First-principles data

compound; space group; system; measured; functional; remark; result
Fe5Co2Ni; Cmm2; +1% uniaxial strain along [100]; -; DFT-PBEsol; -; magnetic moment per atom 2.00 μ_B/atom
KNdSe2; R-3m; -; a = 4.313 Å (single crystal, 300 K, single-crystal X-ray diffraction); DFT-PBEsol; not the ground state; "density 4.755 g/cm^3; average nearest-neighbour interatomic distance 3.019 Å; a 4.283 Å; lattice parameter c 22.51 Å; mean distance between the potassium site and the 6 closest atoms 3.302 Å"
NaHgPbSb; F-43m; -; -; vdW-DF3-opt2; -; average volume per atom 28.0 A^3/atom
AgCo4; I4/m; -1.5% biaxial strain in the (001) plane; -; DFT (r2SCAN); -; magnetic moment per atom 1.46 μ_B/atom
C20H14N4; P-1; at 1.5 GPa; C20H14N4 (P-1) at ambient pressure: volume = 10.10 Å³/atom (150 K, diffraction); r2SCAN+D3(BJ); -; average volume per atom 8.7 A^3/atom
NbRu2Li; Fm-3m; on the lattice of NbRu2Zn; -; DFT (r2SCAN); -; "DOS within ~0.2 eV of E_F 0.835 states/eV per atom; average Fermi velocity 3.872 10⁵ m/s; G_H 59.30 GPa; E_VRH 159.1 GPa; c11 255.6 GPa; c12 123.5 GPa"
Y3ZrRh4; P4/mmm; +1% biaxial strain in the (001) plane; -; DFT-PBEsol; -; average volume per atom 19.1 A^3/atom
SrPbPCl; Pmm2; -; -; hybrid DFT (HSE06); -; "onset of the high-absorption region (α ≥ 10/μm) 2.281 eV; spectral reflectance at 589 nm 25.90 %; refractive index at a wavelength of 589 nm 3.059; extinction coefficient at 589 nm 0.191; refractive index at a wavelength of 193 nm 1.253; extinction coefficient at 193 nm 1.310"
HfSn2S4Se2; P-3m1; -; -; DFT-PBEsol; -; effective mass of electrons 0.43 m_e
Ba2LaNbO6; C2/m; +3% shear strain between [010] and [100]; -; DFT-PBEsol; -; "energy relative to the unstrained structure 1.279 meV per atom; shear stress 0.903 GPa"
Nb3Sb; Pm-3n; +2% uniaxial strain along [001]; unstrained Nb3Sb (A15, Pm-3n): band gap = 0 eV (a metal, no gap); TPSS; -; calculated band gap E_g 0.00 eV
Nb2S3Te; -; sheet; -; DFT (LDA); doubtful; work function 5.93 eV
BaLuP2O8; P-3m1; -1% biaxial strain in the (0001) plane; -; BEEF-vdW; -; "DOS within ~0.4 eV of E_F 0.802 states/eV per atom; energy relative to the unstrained structure 1.627 meV per atom; mean in-plane stress (negative in compression) -1.422 GPa"
Pb3STe2; P-3m1; -; -; hybrid DFT (HSE06); -; calculated minimum vertical band gap 1.087 eV
ordered In0.5Al0.5As0.5Sb0.5; P4/mmm; -; -; OFR2; -; calculated band gap E_g 0.00 eV
Al2TeO6; P-31m; -; -; DFT-PBEsol; -; lowest optical-branch frequency at the BZ center (negative for an imaginary mode) 254.8 cm-1
orthorhombic germanium monosulfide; -; +3.6% shear strain between [100] and [010]; unstrained GeS (Pnma): band gap = 1.6 eV; PBEsol0; -; calculated band gap E_g 2.33 eV
Ti5MoFe6; Immm; +3.6% uniaxial strain along [100]; -; WC; -; magnetic moment per atom 0.13 μ_B/atom
Pt3ZrTeSe7; P3m1; +3% uniaxial strain along [11-20]; -; r2SCAN+D3(BJ); -; average transverse strain -1.389 %
ordered Hf0.5Zr0.5C; P-6m2; -; -; DFT (r2SCAN); -; formation energy per atom -1.01 eV/atom
TaTi2; Fd-3m; -; -; MS-B86bl; -; "DOS within ~0.2 eV of E_F 1.500 states/eV per atom; spin polarization near the Fermi level -4.93 %; maximum local spin moment 0.707 μB"
ordered In0.8Ga0.2Sb0.4As0.6; Cm; +0.5% biaxial strain in the (100) plane; -; GAM; -; average volume per atom 32.8 A^3/atom
Zr10CrW; P-1; -1.6% biaxial strain in the (001) plane; -; DFT (r2SCAN); -; out-of-plane strain normal to (001) 1.628 %
MgY2Ag; P4mm; -; -; DFT (r2SCAN); -; "a 3.704 Å; lattice parameter c 7.482 Å; density 5.016 g/cm^3; average nearest-neighbour interatomic distance 3.097 Å"
TmMn2Ge2; I4/mmm; -1.5% biaxial strain in the (110) plane; -; HSE03; -; calculated band gap E_g 0.00 eV
MgSiSbAs; I2_12_12_1; -; -; DFT-PBEsol; -; calculated band gap E_g 0.56 eV
RuCo2Pt5Ni2; P2/m; -; -; DFT (r2SCAN); -; "DOS within ~0.2 eV of E_F 0.879 states/eV per atom; spin polarization near the Fermi level -42.82 %; maximum local spin moment 2.194 μB"
CuInSn2O6; R3; -; -; DFT (LDA); -; DOS within ~0.2 eV of E_F 0.731 states/eV per atom
TiNbPb2As2; P4mm; -; -; hybrid DFT (HSE06); -; formation energy per atom 0.07 eV/atom
MgGe2; P6/mmm; -; -; LDA (VWN); doubtful: it includes the strain energy of another functional's geometry; total energy with respect to the R-3m structure 97.46 meV per atom
HfZrSi4C6; Cm; -1% biaxial strain in the (001) plane; -; hybrid DFT (HSE06); -; average volume per atom 11.9 A^3/atom
LaYCN2O2; P3m1; -; -; DFT-PBEsol; -; calculated minimum vertical band gap 3.878 eV